Simulation summary

Calculations on monoclinic BeB2C2 (Cc, no. 9) with HSE yield an energy above the lowest-energy combination of other phases of 35 meV atom⁻¹.
With GGA-PBE, we obtain for hexagonal ScPtIn (P-62m, no. 189) a shear modulus μ of 33.1 GPa and a Young's modulus of 90 GPa.
With r²SCAN, we obtain for orthorhombic CrTiO4 (Cmmm, no. 65) a highest magnetic moment on any atom of 1.84 μ_B, a μ_0M_s of 0.39 T, an abs((N_↑ − N_↓)/(N_↑ + N_↓)) at EF of 100 % and an energy advantage of parallel spin alignment over the best alternative arrangement of 24 meV per magnetic atom.
Calculations on Th3Si4 (Immm) with r²SCAN yield an average volume per atom of 22.6 Å^3/atom.
Calculations on lithium tetrahydroborate phase III with GGA-PBE yield a theoretical bandgap energy of 5.66 eV.
Calculations on tetragonal RuGa3 (P4_2/mnm, no. 136) with GGA-PBE yield a theoretical bandgap energy of 0.39 eV.
Calculations on NaC7 (Cmmm) with r2SCAN+rVV10 yield a theoretical bandgap energy of 0.00 eV.
Calculations on trigonal BiCuTeBr2 (P-3m1, no. 164) with HSEsol yield a theoretical bandgap energy of 2.17 eV.
Experimentally, TaIrSn (F-43m) has a smallest direct gap of 2.4 eV (powder, diffuse reflectance). With PBE0, we obtain for half-Heusler TaIrSn a theoretical smallest direct gap of 3.00 eV and a calculated density of 13.86 g/cm3.
Calculations on monoclinic CaCo4O5 (P2_1, no. 4) with r2SCAN+U yield a magnetic moment of 0.00 μB/atom.
Calculations on monoclinic RbKAgF6 (Cm, no. 8) with r²SCAN yield a magnetic moment of 0.00 μB/atom.
Calculations on monoclinic YC2O4Br3 (C2/m, no. 12) with r2SCAN+rVV10 yield an average volume per atom of 22.8 Å^3/atom.
Calculations on cubic perovskite lanthanum scandate (Pm-3m, no. 221) with GGA-PBE yield a magnetic moment of 0.00 μB/atom.
Calculations on orthorhombic Ca2Ni3B6 (Cmmm, no. 65) with GGA-PBE yield a shear modulus μ of 115 GPa and a Young's modulus of 276 GPa.
With r2SCAN+U, we obtain for orthorhombic CdPa2O6 (Immm, no. 71) a calculated density of 9.54 g/cm3.
With GGA-PBE, we obtain for PbI2 (P-3m1) a magnetic moment of 0.00 μB/atom.